Simulation summary

rhombohedral Mg₂CdZn₂O₅ (magnesium cadmium zinc oxide) (R3m) / GGA-PBEsol (remark: without LO-TO splitting) / maximum zone-center phonon frequency (no LO-TO splitting): 604 cm-1
orthorhombic intermetallic MnIr (Pmma) / PET-OMAD-S (machine-learned potential) (remark: not the ground state; without LO-TO splitting) / maximum zone-center phonon frequency (no LO-TO splitting): 277 cm-1
tetragonal intermetallic Ta₃W₂Ru (P4/mmm) / r²SCAN (remark: without LO-TO splitting) / maximum zone-center phonon frequency (no LO-TO splitting): 221 cm-1
Tl3VO4 (Imm2), +1.5% uniaxial strain along [100], other dimensions held / r²SCAN (remark: without LO-TO splitting) / maximum zone-center phonon frequency (no LO-TO splitting): 830 cm-1
rhombohedral MgHf₂C (magnesium hafnium carbide) (R3̄m) / GGA-PBEsol (remark: without LO-TO splitting) / maximum zone-center phonon frequency (no LO-TO splitting): 607 cm-1
1T-NbTe2 (P-3m1), +2.25% uniaxial strain along [11-20], other dimensions held / r2SCAN+D3(BJ) (remark: without LO-TO splitting) / maximum zone-center phonon frequency (no LO-TO splitting): 259 cm-1 [expt.: unstrained NbTe2 (monoclinic distorted 1T, C2/m): highest zone-centre phonon 254.1 cm⁻¹ (Raman spectroscopy)]
tetragonal PbGaAlTe₄ (lead gallium aluminum telluride) (P4/nbm) / GGA-PBEsol (remark: without LO-TO splitting) / maximum zone-center phonon frequency (no LO-TO splitting): 324 cm-1
trigonal Sc₆O (scandium oxide) (P3̄1m), at 0.5 GPa / HSE (remark: without LO-TO splitting) / maximum zone-center phonon frequency (no LO-TO splitting): 345 cm-1
hexagonal KMgSb (potassium magnesium antimonide) (P6₃/mmc) / PET-OMat-S (machine-learned potential) (remark: without LO-TO splitting) / maximum zone-center phonon frequency (no LO-TO splitting): 266 cm-1
rhombohedral intermetallic Co₂PdSn₄ (R3̄m) / r²SCAN (remark: without LO-TO splitting) / maximum zone-center phonon frequency (no LO-TO splitting): 213 cm-1
tetragonal InGa₅Sb₆ (indium gallium antimonide) (P4̄m2) / r²SCAN (remark: without LO-TO splitting) / maximum zone-center phonon frequency (no LO-TO splitting): 225 cm-1
orthorhombic ScGaAlN₃ (scandium gallium aluminum nitride) (Imm2), at 5 GPa / GGA-PBEsol (remark: without LO-TO splitting) / maximum zone-center phonon frequency (no LO-TO splitting): 650 cm-1
BiSbTe2Br2 (Pm) / optB88-vdW (remark: without LO-TO splitting) / maximum zone-center phonon frequency (no LO-TO splitting): 169 cm-1
rhombohedral Lu₂Al₂GaN₅ (lutetium aluminum gallium nitride) (R3̄m) / GGA-PBEsol (remark: without LO-TO splitting) / maximum zone-center phonon frequency (no LO-TO splitting): 706 cm-1
trigonal Y₂AlGaW₂O₁₂ (P3̄) / PET-OMAD-S (machine-learned potential) (remark: without LO-TO splitting) / maximum zone-center phonon frequency (no LO-TO splitting): 892 cm-1
orthorhombic CaGe (calcium germanide) (Cmcm), +1.5% (001) biaxial strain / MACE-MPA-0 (machine-learned potential) (remark: without LO-TO splitting) / maximum zone-center phonon frequency (no LO-TO splitting): 201 cm-1